{"formula": "MgGeO3", "sg": "C2/m", "case": "(001) surface, 17.8 Å film", "xc": "HSE06@PBE", "calculated energy band gap [eV]": 4.10, "experiment": "bulk MgGeO3 (Pbca): optical gap 5.68 eV (polycrystal, 295 K, diffuse reflectance)"}
{"formula": "MgO", "case": "(110) film, about 7 Å thick, with Zn for the outermost Mg", "xc": "HSE06@PBE", "calculated energy band gap [eV]": 2.65}
{"formula": "In₃AlGa₂Se₆", "case": "freestanding sheet", "xc": "DFT-PBE", "calculated energy band gap [eV]": 1.50}
{"formula": "AlBP₂", "sg": "C2/m, #12", "xc": "PBE+D3", "calculated energy band gap [eV]": 0.00}
{"formula": "ordered Hf₀.₂₅Ti₀.₇₅O₂", "sg": "P-4m2, #115", "xc": "DFT-PBEsol", "calculated energy band gap [eV]": 2.35}
{"formula": "CrOBr", "case": "freestanding sheet", "xc": "DFT-HSE06", "calculated energy band gap [eV]": 2.99}
{"formula": "ordered Cd₀.₅Mg₀.₂₅Zn₀.₂₅S₀.₇₅Te₀.₂₅", "sg": "Pm, #6", "xc": "DFT-HSE06", "calculated energy band gap [eV]": 2.17}
{"formula": "ordered Na₀.₅Li₁.₅SbNbO₆", "sg": "R3, #146", "xc": "PBE0", "calculated energy band gap [eV]": 4.82}
{"formula": "ordered In₀.₅Ga₀.₅Sb", "sg": "P3m1, #156", "case": "(11-20) surface plane, 6.7 Å slab", "xc": "DFT-PBEsol", "calculated energy band gap [eV]": 0.46, "experiment": "bulk In0.5Ga0.5Sb (alloy, F-43m): band gap 0.34 eV"}
{"formula": "TiSnS₄", "sg": "Imma, #74", "xc": "PBE+rVV10L", "calculated energy band gap [eV]": 0.00}
{"formula": "Nb₂CN", "sg": "R-3m, #166", "xc": "DFT-PBE", "calculated energy band gap [eV]": 0.00}
{"formula": "ordered Sn₀.₇₅Ge₀.₂₅S₁.₂₅Se₀.₇₅", "sg": "P1, #1", "xc": "DFT-PBEsol", "calculated energy band gap [eV]": 0.15}
{"formula": "Nb₄CN₂", "sg": "I4/mmm, #139", "case": "(100) surface plane, 4.4 Å slab", "xc": "DFT-PBE", "calculated energy band gap [eV]": 0.00}
{"formula": "FeO", "sg": "Fm-3m, #225", "xc": "DFT-PBE", "calculated energy band gap [eV]": 0.00}
{"formula": "SrCaZrRuO₆", "sg": "I-4, #82", "xc": "DFT-PBEsol", "calculated energy band gap [eV]": 0.00}
{"formula": "ordered Cd₀.₅Hg₀.₅Te", "sg": "P3m1, #156", "case": "(11-20) surface plane, 6.9 Å slab", "xc": "HSEsol", "calculated energy band gap [eV]": 2.05}
{"formula": "CdCrTe₂", "sg": "R3m, #160", "case": "(010) surface plane, 8.9 Å slab", "xc": "DFT-PBEsol", "calculated energy band gap [eV]": 0.00}
{"formula": "CdCl₂", "sg": "R-3m, #166", "case": "freestanding sheet, number of layers: 3", "xc": "PBE0@PBE", "calculated energy band gap [eV]": 5.73, "experiment": "bulk CdCl2 (R-3m): band gap 6.4 eV (single crystal, near-normal-incidence reflectance)"}
{"formula": "Ti₂HfCN₂", "sg": "Imm2, #44", "case": "(010) surface plane, 8.7 Å slab", "xc": "BLYP", "calculated energy band gap [eV]": 0.00}
{"formula": "InGaAsSb", "sg": "R3m", "case": "(11-20) surface, 4.3 Å film", "xc": "DFT (LDA)", "calculated energy band gap [eV]": 1.29}
{"formula": "Al₄Ni₃Ag", "sg": "R-3m, #166", "xc": "DFT-PBE", "calculated energy band gap [eV]": 0.00}
{"formula": "ordered Hf₀.₅Zr₀.₅SiO₄", "sg": "I-4, #82", "xc": "HSE06@PBE", "calculated energy band gap [eV]": 6.40}
{"formula": "MgC₂", "sg": "I4/mmm, #139", "case": "(001) surface plane, 8.4 Å slab", "xc": "DFT-PBEsol", "calculated energy band gap [eV]": 2.32}
{"formula": "YAlO₃", "sg": "R-3c, #167", "xc": "GW (G0W0@PBE)", "calculated energy band gap [eV]": 7.16}